compound & space group & system & functional & remark & result & observed \\
\hline
CuAlGe2P4 & I-4 & - & DFT-PBE & - & lattice parameter a 5.450 Å; c-axis lattice parameter 10.81 Å & - \\
CaNi₂Si & P6₃/mmc, No. 194 & - & DFT-PBEsol & - & lattice parameter a 3.946 Å; c-axis lattice parameter 9.726 Å; crystal density 4.699 g/cm^3; mean nearest-neighbor separation 2.441 Å; shortest interatomic distance 2.312 Å & a = 4.004, c = 9.886 Å \\
Ru₃IrO₈ & P2/m, No. 10 & - & DFT (LDA) & - & lattice parameter a 4.422 Å; cell length b 3.094 Å; c-axis lattice parameter 8.855 Å; lattice angle β of the conventional cell 90.03 deg & - \\
ordered Ge₀.₅Si₀.₅O₂ & Cmmm, No. 65 & - & DFT-PBEsol & - & lattice parameter a 6.062 Å; cell length b 6.129 Å; c-axis lattice parameter 2.785 Å & - \\
Cu3Au-type HfIr₃ & - & - & DFT-r2SCAN & - & lattice parameter a 3.942 Å & a = 3.926 Å (diffraction) \\
AgSb₂AlTe₅ & P3m1, No. 156 & Ge_Al center, 1 in 4 & r2SCAN+rVV10 & - & lattice parameter a 4.197 Å; c-axis lattice parameter 17.13 Å; average distance from the dopant site to its 6 nearest neighbors 2.955 Å; volume change per atom 0.584 % & - \\
ordered HgTe₀.₂₅S₀.₇₅ & P4̄3m, No. 215 & - & DFT-PBEsol & - & lattice parameter a 6.038 Å & - \\
ordered GaAs₀.₂₅Sb₀.₇₅ & Cm, No. 8 & - & DFT-r2SCAN & - & lattice parameter a 14.10 Å; cell length b 4.263 Å; c-axis lattice parameter 7.371 Å; crystal density 5.475 g/cm^3; mean nearest-neighbor separation 2.557 Å; lattice angle β of the conventional cell 100.1 deg & - \\
NbNiSi & P4₂/mmc, No. 131 & - & DFT-PBE & - & lattice parameter a 3.939 Å; c-axis lattice parameter 6.062 Å; crystal density 6.346 g/cm^3; mean nearest-neighbor separation 2.485 Å; shortest interatomic distance 2.485 Å & - \\
Ta₃Ga & Pm3̄n, No. 223 & - & DFT-PBE & - & lattice parameter a 5.193 Å; crystal density 14.53 g/cm^3; mean nearest-neighbor separation 2.673 Å; mean nearest-neighbour (NN) distance of gallium for a coordination number of 12 2.903 Å & - \\
InGaAlAs₃ & Cm, No. 8 & - & DFT-PBEsol & - & lattice parameter a 13.62 Å; cell length b 4.110 Å; c-axis lattice parameter 5.813 Å; crystal density 4.920 g/cm^3; mean nearest-neighbor separation 2.484 Å; lattice angle β of the conventional cell 115.2 deg & - \\
K2S & Fm-3m & Cl substituting for S, 1 in 8 & DFT-r2SCAN & - & lattice parameter a 7.481 Å; average distance from the dopant site to its 8 nearest neighbors 3.375 Å; volume change per atom 2.952 % & - \\
CaMgF₄ & P4/mmm, No. 123 & - & DFT-r2SCAN & - & lattice parameter a 3.650 Å; c-axis lattice parameter 5.256 Å & - \\
Fe7Co & Im-3m & Mn substituting for Co, 1 in 4 & DFT-PBEsol & - & lattice parameter a 5.583 Å; average distance from the dopant site to its 8 nearest neighbors 2.408 Å; volume change per atom -0.511 % & - \\
MnFe₆ & C2/m, No. 12 & - & DFT-PBE & doubtful & lattice parameter a 10.95 Å; cell length b 2.470 Å; c-axis lattice parameter 6.089 Å; crystal density 8.503 g/cm^3; mean nearest-neighbor separation 2.424 Å; lattice angle β of the conventional cell 112.3 deg & - \\
Hg₂ZnTe₃ & C2, No. 5 & Au_Hg center, 1 in 8 & DFT-PBE & - & lattice parameter a 7.457 Å; cell length b 4.832 Å; c-axis lattice parameter 10.26 Å; average distance from the dopant site to its 2 nearest neighbors 2.671 Å; volume change per atom -2.383 % & - \\